First-principles data

NaPdZn (space group I4/mmm); r2SCAN meta-GGA; volume: 19.7 Å³/atom
Mo6Fe5BeB6 (space group P21/m); r2SCAN meta-GGA; bulk modulus: 262 GPa
MnRuCu3As (space group Cmcm); r2SCAN meta-GGA; formation energy: -0.14 eV/atom
silicon diselenide (space group Ibam); r2SCAN meta-GGA; volume: 30.6 Å³/atom; vs measured: volume = 28.25 Å³/atom (diffraction)
Ba3LaGaIr2O12 (space group R3m); r2SCAN meta-GGA; formation energy: -2.13 eV/atom
3C-SiC (space group F-43m); derived from diffusion Monte Carlo on cohesion (with LDA's fixed nodes) and from the RPA on formation and cohesion (on r²SCAN's orbitals); shortfall of the RPA's cohesive energy: 0.35 eV per atom
Gd3InO6 (space group R-3); r2SCAN meta-GGA; largest atomic moment: 6.84 μB; magnetisation: 0.00 T; lead of parallel spins over the best other order: -3 meV per magnetic atom
Ba3FeTiN4 (space group P2/c); r2SCAN meta-GGA; net magnetic moment: 0.00 μB/atom
antimony trisulfide (space group P21/m), spin polarization neglected; r²SCAN+rVV10; calculated least direct gap: 1.11 eV; vs measured: Sb2S3 (Pnma): smallest direct gap = 1.72 eV (single crystal, direct, optical absorption)
FeCrTe5 (space group P21/c); r²SCAN+rVV10; largest atomic moment: 3.18 μB; magnetisation: 0.00 T; size of the spin polarisation at Fermi level: 0.00 %; lead of parallel spins over the best other order: -32.2 meV per magnetic atom
TaSb7Se13 (space group R3m); r²SCAN+rVV10; net magnetic moment: 0.00 μB/atom
CaRuO4 (space group Pbcn); r2SCAN meta-GGA; formation energy: -1.82 eV/atom
LaYIn2 (space group Fm-3m); r2SCAN meta-GGA; volume: 28.7 Å³/atom
Ta3CoB4 (space group Pnma); r2SCAN meta-GGA; volume: 10.4 Å³/atom
Hf2Ni5N (space group Cmcm); r2SCAN meta-GGA; formation energy: -0.67 eV/atom
Dy2MgS4 (space group I-42d); r2SCAN meta-GGA; density: 5.55 g/cm³; energy above competing phases: 87 meV/atom; vs measured: Dy2MgS4 (MnY2S4 type, Cmc21): density = 5.26 g/cm³ (X-ray)
Mg11V5O16 (space group P4/mmm); r²SCAN+U; formation energy: -2.75 eV/atom
Ca3LaMnBi5 (space group C2/m); r2SCAN meta-GGA; net magnetic moment: 0.00 μB/atom
Ga4VO8 (space group C2/m); r²SCAN+U; volume: 11.0 Å³/atom
BeGeO3 (space group Cmcm); r2SCAN meta-GGA; bulk modulus: 209 GPa
ZrTa2O6 (space group Pbcn); HSE06 hybrid DFT; calculated band gap: 1.13 eV
Al2B3O7(OH) (space group Fmm2); HSE06 hybrid DFT; calculated least direct gap: 7.96 eV
HfMn2C2 (space group P-421m); r2SCAN meta-GGA; volume: 11.4 Å³/atom
Fe4O5 (space group Cmcm); r²SCAN+U; density: 5.57 g/cm³; energy above competing phases: 61 meV/atom